First-principles data

1. FeNbGe [P-62m, No. 189]: r²SCAN K0 173 GPa
2. Y4Ra3O9 [R32, No. 155]: r²SCAN K0 107 GPa
3. V3ScO9 [C2/c, No. 15]: r²SCAN+U K0 34 GPa
4. Sc5GeS5 [C2/m]: r²SCAN K0 83 GPa
5. TaNi4Al3 [Im-3m]: r²SCAN K0 191 GPa
6. Cu3NaAs2 [C2/m, No. 12]: r²SCAN+rVV10 K0 72 GPa
7. CrAl7Bi4O18 [P2, No. 3]: r²SCAN K0 120 GPa
8. alpha-Zn2V2O7 [C2/c]: r²SCAN+rVV10 K0 61 GPa; vs experimental value: bulk modulus 58 GPa (powder, synchrotron XRD under pressure)
9. Mg3CuGa3 [C2/m]: r²SCAN K0 64 GPa
10. Bi2La3Se [P-3m1, No. 164]: r²SCAN+rVV10 K0 59 GPa
11. TbB2C2 [P4/mbm, No. 127]: r²SCAN K0 188 GPa
12. Ni2Mg2Ge [C2/c, No. 15]: r²SCAN K0 89 GPa
13. Ti4Fe6O15 [P-1, No. 2]: r²SCAN+U K0 189 GPa
14. Sr4SbAsO [I4mm, No. 107]: r²SCAN K0 45 GPa
15. ZnGe(PO4)2 [C2/m]: r²SCAN+rVV10 K0 98 GPa
16. Gd2Mo4O15 [P21/c]: r²SCAN+U K0 49 GPa
17. In2MgPm [P4/mmm, No. 123]: r²SCAN+rVV10 K0 59 GPa
18. TiSr4N4 [P-1, No. 2]: r²SCAN+rVV10 K0 81 GPa
19. Er2Mn2C3 [C2/m]: r²SCAN K0 142 GPa
20. CrMoO4 [Cmmm]: r²SCAN K0 247 GPa
21. Fe2Lu [P6_3/mmc, No. 194]: r²SCAN K0 97 GPa
22. Al3ZnSc4 [Im-3m, No. 229]: r²SCAN K0 82 GPa
23. wurtzstannite MnCu2GeS4: r²SCAN K0 77 GPa
24. V5SiB2 [I4/mcm]: r²SCAN K0 240 GPa
25. Li8GeO6 [P6_3cm, No. 185]: r²SCAN K0 81 GPa
26. Ba6HfO8 [Fm-3m]: r²SCAN K0 81 GPa
27. RhLaO3 [Pnma, No. 62], nonmagnetic calculation: r²SCAN K0 191 GPa
28. ordered GdI0.5Cl2.5 [Pm, No. 6]: r²SCAN K0 15 GPa
29. α-AlAsO4: r²SCAN+rVV10 K0 38 GPa; vs experimental value: bulk modulus 36 GPa (low-quartz type, single crystal, single-crystal X-ray diffraction in diamond-anvil cell)
30. LaTlSe2 [R-3m, No. 166]: r²SCAN K0 38 GPa
31. MnMo3B4 [Pm, No. 6]: r²SCAN K0 274 GPa
32. GeAsS [P-1, No. 2]: r²SCAN+rVV10 K0 24 GPa